Simulation summary

At the DFT (PBEsol) level, orthorhombic FeN2 (Pnnm) shows a bulk modulus K of 321 GPa. Experimentally, it has a bulk modulus of 344 GPa (powder X-ray diffraction in a diamond anvil cell). According to DFT (LDA), a 2D slab of Sb2Te3 has a computed largest eigenvalue gap in the neighborhood of the Fermi level of 0.689 eV and a computed energy of the lowest unoccupied state relative to the highest occupied state of 0.689 eV. According to DFT (r2SCAN), tetragonal Zr4CoAg (P4/mmm) (remark: doubtful: it includes the strain energy of another functional's geometry) has a ΔHf of -0.15 eV per atom. According to DFT (r2SCAN), the neutral C_i defect in trigonal Ti6AuAs2 (P31m) (27-atom supercell) has a maximum host-atom displacement of 0.255 Å. At the DFT (r2SCAN) level, a neutral Sr vacancy (site 3 of 3) in Sr6Sn2O (P21/c) (36-atom cell, from the pure elements) (remark: doubtful) shows an energy of formation of 0.74 eV. According to PET-OMat-S (machine-learned potential), rhombohedral Co2Ni3(10-11) (R-3m) (film thickness 8.4 Å) has a surface energy γ of 2.49 J/m2. According to DFT (LDA), tetragonal V2NiCu (P4/mmm) (remark: doubtful: it includes the strain energy of another functional's geometry) has a ΔHf of -0.04 eV per atom. According to OFR2, monoclinic Sc2Mo2C3 (C2/m) (remark: doubtful: it includes the strain energy of another functional's geometry) has a ΔHf of -0.58 eV per atom. At the DFT (LDA) level, tetragonal TaW8 (I4/mmm) shows a density of states within about 0.4 eV of the Fermi energy of 0.406 states/eV per atom. At the MS-B86bl level, orthorhombic TaW5Mo2 (Pbam) shows a density of states within about 0.4 eV of the Fermi energy of 0.448 states/eV per atom. At the DFT (r2SCAN) level, the Sn_In defect in trigonal AgZnIn (P3m1) (1 out of 9) (remark: doubtful: the cells may differ in a second way, such as a distortion that only some of them made, so their differences needn't come from the stated change) shows an average bond length at the dopant site (12 nearest neighbors) of 3.103 Å. According to DFT (r2SCAN), Mg4SnSb (P4/mmm) has an average volume per atom of 26.2 A^3/atom. According to DFT (PBEsol), the neutral Sb_Co defect (4-fold site) in hexagonal MgCo6SbAs3 (P-6m2) (33-atom simulation cell, with respect to the elemental phases) has an energy of formation of 3.76 eV. At the DFT (LDA) level, monoclinic Au2Ag3In2 (C2/m) shows a density of states within about 0.4 eV of the Fermi energy of 0.270 states/eV per atom. At the BLYP level, cubic HfRu2Ge(110) (Fm-3m) (film thickness 8.8 Å) shows a density of states within about 0.2 eV of the Fermi energy of 0.493 states/eV per atom. According to DFT (r2SCAN), the neutral Va_Ni defect in orthorhombic MoNiB2 (Pnma) (32-atom supercell) has a density of states within about 0.4 eV of the Fermi energy of 0.284 states/eV per atom. According to MACE-MPA-0 (machine-learned potential), Li substituting for Pd in LaPd2Al3 (P6/mmm) (1 in 12) has a substitutional energy of 1.39 eV. At the hybrid DFT (HSE06) level, cubic Pd7Au (Fm-3m) shows a density of states within about 0.4 eV of the Fermi energy of 1.158 states/eV per atom. At the hybrid DFT (HSE06) level, rhombohedral Mg4Rh2PtAu(10-10) (R-3m) (film thickness 5.1 Å) (remark: doubtful: it includes the strain energy of another functional's geometry) shows a surface energy γ of 1.69 J/m2. According to MACE-MPA-0+D3(BJ) (machine-learned potential), Sr2HfSe4 (P21/m) has a ΔHf of -1.70 eV per atom. At the DFT (PBEsol) level, orthorhombic Sr3AsBi(100) (Pmmn) (film thickness 7.2 Å) shows an EA of 3.69 eV. At the DFT (r2SCAN) level, rhombohedral K4HgP2(11-20) (R-3m) (film thickness 14.0 Å) shows a VBM depth below vacuum of 2.79 eV. At the DFT (r2SCAN) level, a neutral Ni vacancy in Sc2MnNiO6 (P21/c) (40-atom cell) (remark: not the ground state) shows a net magnetic moment of the simulation cell (spin only) of 16 μ_B and a maximum local spin moment of 2.728 μ_B. At the DFT (r2SCAN) level, tetragonal Zr3Te(110) (P4/mmm) (film thickness 7.8 Å) shows a work function of 3.72 eV. According to DFT (LDA), the (101) surface of Ti2Ge (I4/mcm) (3.9 Å film) has a density of states within about 0.2 eV of the Fermi energy of 1.518 states/eV per atom. At the DFT (PBEsol) level, orthorhombic La2NiSn4(110) (Amm2) (film thickness 8.0 Å) shows a surface energy γ of 1.08 J/m2. According to DFT (r2SCAN), orthorhombic CaYCuSTe2 (Cmcm) has an a-axis lattice constant of 4.143 Å, a lattice parameter b of 14.00 Å and a lattice parameter c of 10.44 Å. According to DFT (PBEsol), orthorhombic Y3Rh (Pnma) has a ΔHf of -0.50 eV per atom. At the hybrid DFT (HSE06) level, the Co_Fe defect in cubic BaFeO3 (1 out of 7) shows a density of states within about 0.4 eV of the Fermi energy of 0.072 states/eV per atom, a DOS spin polarization near EF of 96.87 %, a net magnetic moment of the simulation cell (spin only) of 25 μ_B and a maximum local spin moment of 3.485 μ_B. At the DFT (PBEsol) level, the Se_Ge defect in inverse perovskite Sr3GeO (Pnma) (1 out of 8) (remark: doubtful) shows a net magnetic moment of the simulation cell (spin only) of 0.483 μ_B and a maximum local spin moment of 0.011 μ_B. At the MACE-MPA-0 (machine-learned potential) level, Hf3Mn2Ir (P4/mmm) shows a polycrystalline shear modulus in the Voigt-Reuss-Hill approximation of 76.19 GPa, an isotropic Young's modulus in the Voigt–Reuss–Hill (VRH) scheme of 195.3 GPa, a C11 of 260.8 GPa, a C12 of 104.8 GPa, a C13 of 95.04 GPa and a C33 of 235.3 GPa. At the DFT (PBEsol) level, orthorhombic Sc6NiZn5(010) (Cmmm) (film thickness 20.8 Å) shows a work function of 3.86 eV.